First-principles data

Task: estimate the PBEsol result for ZrCaC$_4$ in P-1, #2.
Answer: volume per atom 12.7 Å³ per atom

Q: What does EAM (force field) give for Cu$_3$NiPt$_2$ in P-3m1, #164?
A: The volume per atom is 12.5 Å³ per atom.

Q: What does PBEsol give for monoclinic ZrO$_2$ in P2$_1$/c, #14 (-1.5% biaxial strain in the (001) plane)?
A: The volume per atom is 11.5 Å³ per atom.
In experiments on unstrained ZrO2 (P21/c), the volume is 11.74 Å³/atom (diffraction).

Q: What does PBE give for PdNiCoIrSi$_8$ in R3m, #160?
A: The volume per atom is 14.5 Å³ per atom.

Task: estimate the MACE-MPA-0 (machine-learned potential) result for AgMo in Cmmm, #65 (-2% biaxial strain in the (100) plane).
Answer: volume per atom 16.4 Å³ per atom

Task: estimate the PET-OMAD-S+D3(BJ) (machine-learned potential) result for AlBaBO$_3$F$_2$ in P-62c, #190 (-0.75% uniaxial strain along [0001]).
Answer: volume per atom 11.6 Å³ per atom
In the lab, unstrained AlBaBO3F2 (P63/m) shows a volume of 12.12 Å³/atom (diffraction).

Q: What does PBEsol give for Pb$_2$AsTaO$_6$ in Amm2, #38?
A: The volume per atom is 14.6 Å³ per atom.

Task: estimate the PBEsol result for TaW2MoN4 in P-3m1 (-2.4% biaxial strain in the (0001) plane).
Answer: volume per atom 9.7 Å³ per atom

Q: What does SevenNet-l3i5 (machine-learned potential) give for Ti$_2$MnCdO$_6$ in R3, #146?
A: The volume per atom is 11.7 Å³ per atom.

Task: estimate the PBEsol result for AlGaNSb in R3m, #160.
Answer: volume per atom 18.5 Å³ per atom

Q: What does PBE give for HfN in P6$_3$mc, #186?
A: The volume per atom is 14.8 Å³ per atom.
Experiment gives HfN (Fm-3m) a volume of 11.53 Å³/atom (diffraction).

Q: What does PET-MAD-S 1.6 (machine-learned potential) give for rock-salt PbSe in Fm-3m, #225?
A: The volume per atom is 29.6 Å³ per atom.
Measurements on it find a volume of 28.67 Å³/atom (298 K, diffraction).